Benchmark for gamma-orthorhombic B

Density. Calculations give 2.57 g/cm³ with DFT-r2SCAN, 2.58 g/cm³ with r2SCAN+rVV10 and 2.6 g/cm³ with DFT-HSE06. Experiment gives 2.52 g/cm³ (γ (orthorhombic)) and 2.544 g/cm³ (γ-B28).

Bulk modulus. Calculations give 229 GPa with r2SCAN+rVV10 and 227 GPa with DFT-r2SCAN. Experiment gives 227 GPa (gamma-B, orthorhombic, single crystal, single-crystal XRD under pressure).

Band gap. Calculations give 1.61 eV with DFT-r2SCAN, 2.21 eV with HSE06, without spin-orbit coupling, 2.22 eV with GW (G0W0@r2SCAN), 2.21 eV with DFT-HSE06 and 1.60 eV with r2SCAN+rVV10. Experiment gives 2.1 eV (near-infrared and optical absorption edge).